According to PBE+D3(BJ), LiAsBr4 (space group No. 166) has a volume of 24.0 Å3/atom. At the DFT (PBEsol) level, SrBiNO2 (space group I4/mcm) (at 2.5 GPa) shows a volume of 14.4 Å3/atom. According to PET-OMAD-S (machine-learned potential), Sc3Zn2CdGa3O12 (space group No. 8) (-1% uniaxial strain along [010]) has a volume of 11.5 Å3/atom. According to MACE-MPA-0 (machine-learned potential), Ba4BiSb (space group No. 107) has a volume of 44.6 Å3/atom. According to DFT (PBE), AlScSi2O7 (space group No. 5) has a volume of 10.7 Å3/atom. At the WC level, Sb (space group No. 221) (at 4.5 GPa) shows a volume of 27.1 Å3/atom. As measured, Sb (Pm-3m) at ambient pressure has a volume of 31.55 Å³/atom (diffraction). At the DFT (PBE) level, Hf2SiC (space group P4/mmm) shows a volume of 15.9 Å3/atom. According to DFT (PBEsol), Fe2CoNi (space group I-4m2) (-1.2% uniaxial strain along [110]) has a volume of 10.8 Å3/atom. According to PET-MAD-S 1.6 (machine-learned potential), ScGaAl2N4 (space group No. 156) has a volume of 11.6 Å3/atom. According to DFT (PBEsol), W3Ge2Si4 (space group Fmm2) (+1.6% biaxial strain in the (010) plane) has a volume of 14.3 Å3/atom. At the DFT (PBEsol) level, MoPAs (space group No. 8) (+0.8% uniaxial strain along [100]) shows a volume of 15.5 Å3/atom. At the DFT (PBEsol) level, GeSiN2O (space group No. 8) (-0.5% biaxial strain in the (001) plane) shows a volume of 12.7 Å3/atom.